Computed values

Compound & Symmetry & experimental value & Theory & Result \\
\hline
K2AgAs3Se6 & P21/c & - & r2SCAN & optical dielectric constant 6.62 \\
Zr3TcOs2 & Cmcm & - & r2SCAN & mass per unit volume 11.44 g cm⁻³; energy relative to competing phases 428 meV atom⁻¹; crystal binding energy relative to isolated atoms 6.76 eV atom⁻¹; total density of states (TDOS) at E_F 0.87 per eV per atom \\
RaCO3 & R3m & - & r2SCAN & magnetic moment per atom 0.00 μ_B/atom \\
bixbyite-type Cr2O3 & - & Cr2O3 (R-3c): density 5.2 g/cm³ (theoretical full density) & r2SCAN+U & mass per unit volume 5.03 g cm⁻³; energy relative to competing phases 65 meV atom⁻¹ \\
Cu2PdWSe4 & P-42m & - & r2SCAN & mass per unit volume 6.65 g cm⁻³; energy relative to competing phases 9 meV atom⁻¹; crystal binding energy relative to isolated atoms 4.13 eV atom⁻¹ \\
Rb3H2(OH) & P2/m & - & r2SCAN+rVV10 & magnetic moment per atom 0.00 μ_B/atom \\
LuCCl & C2/m & - & r2SCAN+rVV10 & mass per unit volume 6.70 g cm⁻³; energy relative to competing phases 91 meV atom⁻¹; crystal binding energy relative to isolated atoms 6.01 eV atom⁻¹; total density of states (TDOS) at E_F 0.21 per eV per atom \\
MgSc2Se4 & Cmmm & MgSc2Se4 (Fd-3m): band gap 2.3 eV (powder, optical absorption) & HSE06+D3 & theoretical band gap 0.45 eV \\
TlLuSe2 & R-3m & - & r2SCAN+rVV10 & wavenumber of the lowest optical phonon at the Γ point 43 cm⁻¹; maximum phonon frequency ω_max 201 cm⁻¹ \\
Li3Ge4Cl11 & P-1 & - & HSE06 & theoretical E_g^dir 3.57 eV \\
β-Ga2Se3 & Cc & Ga2Se3 (phase not stated): formation enthalpy -406 kJ/mol, or -0.841 eV/atom (298 K, emf cell) & r2SCAN+D4 & ΔE_f -0.70 eV atom⁻¹ \\
RbIO3 & R3m & - & at 0 K, r2SCAN & max. clamped EO coefficient r_ij 8.15 pm/V; maximum clamped n³r/ε (ε along the applied field) 6.61 pm/V; constant-strain EO figure of merit n³r in the most favorable direction 48.4 pm/V \\